With r2SCAN, we obtain for TaNbN2 in P-6m2 (uniaxially strained by +3.6% along [1-100], zero transverse strain) (remark: doubtful) a N(E) within ~0.2 eV of EF of 0.041 states/eV per atom.

With LDA, we obtain for SnCdO2 in P4mm a conduction-band effective mass of 0.36 m_e.

With PBE, we obtain for In2BiBr in Imm2 ((001) in-plane biaxial strain of +2.25%) a N(E) within ~0.2 eV of EF of 0.336 states/eV per atom and a Fermi-surface average of vF of 6.340 10⁵ m/s.

With HSE06, we obtain for ScAlN2 in P4/mmm a calculated direct band gap of 1.832 eV.

Calculations on NbMoSSe3 in P3m1 with PBE yield a N(E) within ~0.2 eV of EF of 0.467 states/eV per atom.

With r2SCAN, we obtain for GeSi7C8 in R3m a lattice parameter along the a axis of 3.097 Å, a unit cell dimension c of 60.82 Å, a mass density of 3.602 g/cm^3, an average nearest-neighbor distance ⟨dNN⟩ of 1.890 Å, a shortest bond length from Si to its first coordination sphere of 1.881 Å and a largest Si–ligand distance in the first coordination shell of 1.896 Å.

Calculations on MnBi2P2I2 in R-3m ((0001) in-plane biaxial strain of -1.5%) with rev-vdW-DF2 yield a lattice parameter along the a axis of 3.987 Å, a unit cell dimension c of 41.36 Å, a mass density of 6.899 g/cm^3, an average nearest-neighbor distance ⟨dNN⟩ of 2.871 Å, a shortest bond length from P to its first coordination sphere of 2.661 Å and a largest P–ligand distance in the first coordination shell of 2.824 Å.

Calculations on MgNi2O3 in P-3m1 ((0001) in-plane biaxial strain of -1%) with PET-OMat-S (machine-learned potential) yield a minimum optical phonon frequency ω_min at the Γ point (imaginary modes negative) of 160.4 cm-1.

With PBEsol, we obtain for BaHfS3 in P4mm a ΔHf of -1.88 eV atom⁻¹.

With PET-MAD-S 1.6 (machine-learned potential), we obtain for Cs2PdCuF6 in Fm-3m a ΔHf of -2.18 eV atom⁻¹.

With PBEsol, we obtain for ilmenite-type MgGeO3 in R-3 a structural energy difference relative to the C2/m form of -113.2 meV atom⁻¹.

With TPSS, we obtain for HfWO5 in Pmn21 (under an applied pressure of 8 GPa) (remark: doubtful) a directionally averaged hole effective mass (harmonic mean) of 3.100 m_e.

Calculations on Sr2HfTiO6 in Pmm2 (+2% axial strain in the [010] direction) with PBEsol yield a V/N of 13.0 Å^3/atom.

Calculations on double perovskite Ba2YNbO6 ((111) in-plane biaxial strain of +0.5%) with PET-MAD-S 1.6+D3(BJ) (machine-learned potential) (remark: without LO-TO splitting) yield a highest-frequency Γ mode without LO–TO splitting of 789 cm-1. As measured, unstrained Ba2YNbO6 (Fm-3m) has a highest zone-centre phonon of 806 cm⁻¹ (powder, Raman).

Calculations on SnFCl in P4/nmm (with the lattice vectors of PbFCl) with SevenNet-l3i5 (machine-learned potential) yield a minimum optical phonon frequency ω_min at the Γ point (imaginary modes negative) of -120.4 cm-1.

With PET-OMAD-S (machine-learned potential), we obtain for α-CdSO4 in Pmn21 (remark: without LO-TO splitting) a highest-frequency Γ mode without LO–TO splitting of 1108 cm-1.